Calculations on orthorhombic PtTiCuAl3 (Pmm2, orthorhombic) with PBEsol yield a phonon-limited resistivity at 300 K of 26.4 μΩ cm. Calculations on monoclinic Pt2Si2S3O3 (Cm, monoclinic) with rSCAN yield a calculated band gap of 1.51 eV. Calculations on CdHgZn4Se2Te4 (P2) with HISS (remark: doubtful: the cell and its end members may not have kept one structure) yield an energy of mixing from CdZn2SeTe2 and HgZn2SeTe2 in the P2 structure of -0.005 meV/atom. Calculations on trigonal MgCd5S2Te4 (P3m1, trigonal) (at 6 gigapascals) with evGW0@PBEsol yield a calculated band gap of 1.01 eV. Calculations on cubic InZn2Sn (Fm-3m, cubic) with LAK (remark: doubtful) yield a mean Fermi velocity of 9.942 10⁵ m/s. With HSE06+D3, we obtain for monoclinic GeIBr2 (C2/m, monoclinic) (at 4 gigapascals) a calculated band gap of 2.91 eV. Calculations on orthorhombic Mo3B4 (Immm, orthorhombic) with HSE06 yield a density of states within about 0.2 eV of the Fermi level of 0.337 states/eV per atom. With r²SCAN, we obtain for D022 NbAl3 (-1.5% [100] uniaxial strain, lateral dimensions fixed) a lowest optical phonon at the zone centre (negative if imaginary) of 177.8 cm⁻¹. Calculations on corundum-type V2O3 (+0.8% [0001] uniaxial strain) with r2SCAN+rVV10 yield a density of states within about 0.2 eV of the Fermi level of 0.506 states/eV per atom, a spin polarisation near the Fermi level of 100 % and a largest spin moment on one atom of 1.658 μB. Measurements on unstrained V2O3 (R-3c) find an ordered moment of 1.2 μB (for V). With PET-MAD-S 1.6 (machine-learned potential), we obtain for Sn3GeTe4 (R3m) a volume of 32.1 Å³ per atom. Calculations on triclinic ordered InAl0.5Ga0.5Se3 (P1, triclinic) with PBEsol yield a lowest optical phonon at the zone centre (negative if imaginary) of 44.30 cm⁻¹. Calculations on orthorhombic Y2PtCuAl4 (Amm2, orthorhombic) with TM yield a density of states within about 0.2 eV of the Fermi level of 0.270 states/eV per atom. Calculations on Li2CuAsS4 (I-42m) with HSE06 (remark: doubtful: two programs disagree under PBEsol) yield a lattice constant c of 11.03 Å. With CHGNet 0.3.0 (machine-learned potential), we obtain for AlBN2 (Pmc21) (+1% biaxial strain in the (001) plane) a volume of 8.3 Å³ per atom. With PBEsol, we obtain for monoclinic Cs2TiF4Cl2 (C2/m, monoclinic) ((001) biaxial strain, ε = +1.6%) a static dielectric constant of 6.4. With OFR2, we obtain for InYScAl (F-43m) a density of states within about 0.2 eV of the Fermi level of 0.472 states/eV per atom and a mean Fermi velocity of 3.411 10⁵ m/s. Calculations on tetragonal SrCu2O2 (I4_1/amd, tetragonal) (+1% [001] uniaxial strain) with PBEsol yield a volume of 14.4 Å³ per atom. Calculations on cubic FrAsN2 (Fd-3m, cubic) with r²SCAN yield a density of 7.861 g/cm³, a mean distance to the nearest neighbour of 2.181 Å, a lattice constant a of 8.198 Å and a mean distance from the As site to its 4 nearest neighbours of 1.775 Å. With r2SCAN+D3(BJ), we obtain for wurtzite InN (P63mc) a volume of 15.5 Å³ per atom. When it is measured, the volume is 15.39 Å³/atom (diffraction). Calculations on trigonal Ca2MgSe3 (P-3m1, trigonal) with PBEsol yield a static dielectric constant of 13.5. With r2SCAN+rVV10, we obtain for SrPb2O2I2 (C2/m) a volume of 28.2 Å³ per atom. Calculations on monoclinic SrCoS2O8 (C2/m, monoclinic) with PBEsol+SOC yield a largest spin moment on one atom of 2.628 μB and a largest orbital moment on one atom, in size of 0.135 μB. With GAM, we obtain for InSb-I (remark: without LO-TO splitting) a highest zone-center phonon of 154 cm⁻¹. When InSb (F-43m) is measured, the highest zone-centre phonon is 179.6 cm⁻¹ (zincblende, 300 K, polarized micro-Raman). With PBEsol, we obtain for rutile GeO2 (+1.8% shear deformation between [001] and [100]) a lowest optical phonon at the zone centre (negative if imaginary) of 148.2 cm⁻¹, a mean electronic relative permittivity of 4.467 and a long-wavelength refractive index (mean over directions) of 2.114. In the lab, unstrained GeO2 (P42/mnm) shows an electronic permittivity of 4.1 (in the basal plane). In the lab, unstrained GeO2 (tetragonal, rutile, P42/mnm) shows a refractive index of 2.05.